Calculated properties

When a neutral v_Ti center in Al6CrTi (P4/mmm, No. 123) (32-atom cell) is calculated with DFT-r2SCAN, the average DOS within approximately ±0.4 eV of the Fermi level is 0.402 states/eV per atom, the spin polarisation near the Fermi level is -13.19 %, the cell spin magnetic moment is 9.762 μB and the largest single-site spin moment (m_max) is 2.862 μB. We ran SOGGA on Pd6NiSn (P4/mmm) (remark: doubtful: the average over energy may be far from the value at the Fermi level itself, and can even change the other way) and found that its average DOS within approximately ±0.4 eV of the Fermi level is 1.319 states/eV per atom. We ran DFT-PBEsol on a neutral Mg-on-Sc antisite in MgSc2Sn (P4/mmm) (32-atom cell) and found that its average DOS within approximately ±0.4 eV of the Fermi level is 0.900 states/eV per atom. We ran r²SCAN+SOC on a Ge_Sn center in SnIr (P-3m1, No. 164) (1 in 18) and found that its average DOS within approximately ±0.4 eV of the Fermi level is 0.423 states/eV per atom. We ran r²SCAN+rVV10 on cubic spinel Cr2CuO4 and found that its average DOS within approximately ±0.4 eV of the Fermi level is 0.475 states/eV per atom, its spin polarisation near the Fermi level is 99.77 % and its largest single-site spin moment (m_max) is 2.459 μB. As measured, Cr2CuO4 (Fddd) has an ordered moment of 2.61 μB (for Cr, 2 K, neutron powder diffraction). When BaRu2O6 (Pbam) is calculated with DFT-PBEsol, the average DOS within approximately ±0.4 eV of the Fermi level is 0.659 states/eV per atom. We ran DFT-r2SCAN on In substituting for Sn in Zr5Sn3C (P63/mcm) (1 in 12) and found that its average DOS within approximately ±0.4 eV of the Fermi level is 0.535 states/eV per atom. When MoZrTi2C4 (R3m, No. 160) is calculated with DFT-HSE06, the average DOS within approximately ±0.4 eV of the Fermi level is 0.192 states/eV per atom.